Calculated properties

r2SCAN+U gives NiFe3Sn2(PO4)6 [R3, no. 146] a site moments (Ni) of -1.72 μB.
r2SCAN+rVV10 predicts that CePaTe4 [Imm2, no. 44] has a site moments (Ce) of 1.04 μB and a site moments (Pa) of 0.84 μB.
DFT-r2SCAN gives La5YSn3 [P6_3/mcm, no. 193] a site moments (Y) of 0.63 μB and a site moments (Sn) of -0.08 μB.
DFT-r2SCAN gives MgPt2O6 [P-31m, no. 162] a site moments (Pt) of 0.25 μB and a site moments (O) of 0.22 μB.
r2SCAN+U predicts that BiMnFeCmO6 [P21] has a site moments (Mn) of 2.77 μB, a site moments (Fe) of 3.38 μB and a site moments (Cm) of -6.38 μB.
r2SCAN+rVV10 gives Cs2CmCl8 [C2/m] a site moments (Cm) of 6.36 μB.
r2SCAN+U gives CaFePuO6 [P-31c, no. 163] a site moments (Fe) of 3.96 μB, a site moments (Pu) of 1.20 μB and a site moments (O) of 0.05 μB.
r2SCAN+rVV10 gives Rb3CeP2S8 [P21] a site moments (Ce) of 0.99 μB.
r2SCAN+U+rVV10 predicts that Cs2RbVCl6 [Fm-3m, no. 225] has a site moments (V) of 1.74 μB.
r2SCAN+U predicts that Li4CuV5O15Cl [P4] has a site moments (Cu) of 0.71 μB.
DFT-r2SCAN gives NbNi9As2 [P4/mmm, no. 123] a site moments (As) of 0.06 μB.
r2SCAN+U gives SrCu(OH)4·H2O [P2/c, no. 13] a site moments (Cu) of 0.69 μB.
DFT-r2SCAN gives CsCl-type EuS a site moments (Eu) of 6.88 μB and a site moments (S) of -0.07 μB.
DFT-r2SCAN predicts that Na3Ce2CrS6 [C2/m, no. 12] has a site moments (Ce) of 0.99 μB and a site moments (Cr) of 2.90 μB.
DFT-r2SCAN predicts that CoPd8Zn2 [C2/m, no. 12] has a site moments (Co) of 2.33 μB.
r2SCAN+rVV10 predicts that MnSe2Br [C2/m, no. 12] has a site moments (Mn) of 3.21 μB and a site moments (Br) of 0.03 μB.
DFT-r2SCAN predicts that Co3Ru [I4/mmm, no. 139] has a site moments (Ru) of 1.30 μB.
r2SCAN+U predicts that K2HgUI6 [R3, no. 146] has a site moments (U) of 2.10 μB.
DFT-r2SCAN predicts that TiVCo2 [P4/mmm, no. 123] has a site moments (Ti) of -0.27 μB, a site moments (V) of 0.68 μB and a site moments (Co) of 1.45 μB.
DFT-r2SCAN predicts that VFe5Al2 [I4/mmm] has a site moments (V) of -1.32 μB and a site moments (Al) of -0.09 μB.
r2SCAN+U gives LaMn2CmO6 [Pmc2_1, no. 26] a site moments (Mn) of 3.35 μB and a site moments (Cm) of -6.40 μB.
r2SCAN+U gives Ba3CuFe2O9 [C2/m, no. 12] a site moments (Cu) of 0.44 μB and a site moments (Fe) of 3.18 μB.
DFT-r2SCAN gives MnFeCoGe [F-43m, no. 216] a site moments (Mn) of 3.01 μB, a site moments (Fe) of 2.71 μB, a site moments (Co) of 1.57 μB and a site moments (Ge) of -0.05 μB. When MnFeCoGe (F-43m) is measured, the ordered moment is 1.95 μB (polycrystal, for Mn, 295 K, XMCD sum rules) and the ordered moment is 0.82 μB (polycrystal, for Co, 295 K, XMCD sum rules).
DFT-r2SCAN gives Ce2Y3PuS6 [C2/m, no. 12] a site moments (Ce) of 1.00 μB and a site moments (Pu) of 5.07 μB.
DFT-r2SCAN gives Ra2Cu3O4Cl2 [I4/mmm, no. 139] a site moments (O) of 0.07 μB.
DFT-r2SCAN predicts that Sc2Ag [I4/mmm, no. 139] has a site moments (Sc) of 0.48 μB and a site moments (Ag) of 0.04 μB.
r2SCAN+U+rVV10 predicts that K3Ag2VCl9 [P-3m1, no. 164] has a site moments (Ag) of 0.21 μB and a site moments (V) of 1.78 μB.
DFT-r2SCAN gives CoNi2 [P-3m1, no. 164] a site moments (Co) of 1.99 μB and a site moments (Ni) of 0.78 μB.
DFT-r2SCAN predicts that FePd5Cu6 [Immm, no. 71] has a site moments (Fe) of 3.46 μB.
r2SCAN+rVV10 predicts that InPuOTe2 [P4/nmm, no. 129] has a site moments (Pu) of 4.15 μB and a site moments (O) of -0.05 μB.
r2SCAN+rVV10 predicts that Ba4BiTe2 [I41/amd] has a site moments (Ba) of 0.05 μB and a site moments (Bi) of -0.03 μB.
DFT-r2SCAN gives Zr2Mn3Ir [R-3m, no. 166] a site moments (Zr) of -0.28 μB and a site moments (Ir) of 0.08 μB.